Calculations on ordered Cd₀.₅Zn₀.₅S [P3m1] with Stillinger-Weber (force field) yield a volume of 22.2 Å³/atom.
When Mg3Bi2 (amorphous) is measured, the optical gap is 0.15 eV (film, possibly lowered by composition fluctuations, optical measurements). With DFT-PBE, we obtain for magnesium bismuthide [P-3m1] (at the lattice parameters of Mg₃Sb₂) a calculated band gap of 0.00 eV.
Calculations on CaCdGeP₂ [P6₃mc] with DFT-PBEsol yield a volume of 22.7 Å³/atom.
Experiment gives AlAs (F-43m) a volume of 22.67 Å³/atom (diffraction). Calculations on WZ aluminum arsenide with SevenNet-l3i5 (machine-learned potential) yield a volume of 23.5 Å³/atom.
Calculations on ordered In₀.₅Sc₀.₅N [Pna2₁] (-2.4% [100] uniaxial strain) with DFT-PBEsol yield an energy relative to the unstrained cell of 3.108 meV/atom and a uniaxial stress, positive in tension of -2.729 GPa.
Experiment gives InAs (P63mc) a highest zone-centre phonon of 217.2 cm⁻¹ (nanostructure, 78 K, Raman scattering). Calculations on wurtzite indium arsenide with AM05 (remark: without LO-TO splitting) yield a top optical phonon of 215 cm-1.
With PBE+D3(BJ), we obtain for the rhenium molybdenum selenide ReMoSe₄ [P-6m2] a density of states within about 0.2 eV of the Fermi level of 0.564 states/eV per atom.
Calculations on MoVS2Se2 [P-6m2] (+0.75% biaxial strain in the (0001) plane) with PBE+rVV10L yield a calculated band gap of 0.00 eV.
Calculations on Sn3S2Se [C2/m] (+2% uniaxial strain along [001], other dimensions held) with optB88-vdW yield a calculated smallest direct gap of 0.414 eV.
Measurements on P2O3 (P21/m) find a volume of 16.60 Å³/atom (diffraction). With DFT (LDA), we obtain for phosphorus trioxide [Fd-3m] a volume of 15.2 Å³/atom.
Calculations on ordered W₀.₇₅Mo₀.₂₅O₃ [Amm2] (+1.2% [010] uniaxial strain) with DFT-r2SCAN yield a volume of 14.1 Å³/atom.
With DFT-PBEsol, we obtain for Sc2InAlN4 [Pmmm] (at 5 GPa) (remark: without LO-TO splitting) a top optical phonon of 669 cm-1.
With DFT-PBEsol, we obtain for PdPt₃SiGe₃ [Pm] a volume of 15.8 Å³/atom.
Experiment gives LiIn (Fd-3m) a volume of 19.53 Å³/atom (diffraction). Calculations on B32 LiIn with DFT (LDA) yield a volume of 18.5 Å³/atom.
Calculations on the bismuth iron fluoride BiFe₃F₁₂ [Im-3m] with PBE+U yield a largest spin moment on one atom of 4.440 μB.
With DFT-PBEsol, we obtain for the hafnium zirconium titanium silicide Hf₂ZrTiSi₄ [Pm] (shear strain of +1.5% between the [010] and [001] directions) a mean distance to the nearest neighbour of 2.537 Å, a shortest distance from Hf to its first shell of neighbours of 2.628 Å and a longest distance from Hf to its first shell of neighbours of 2.909 Å.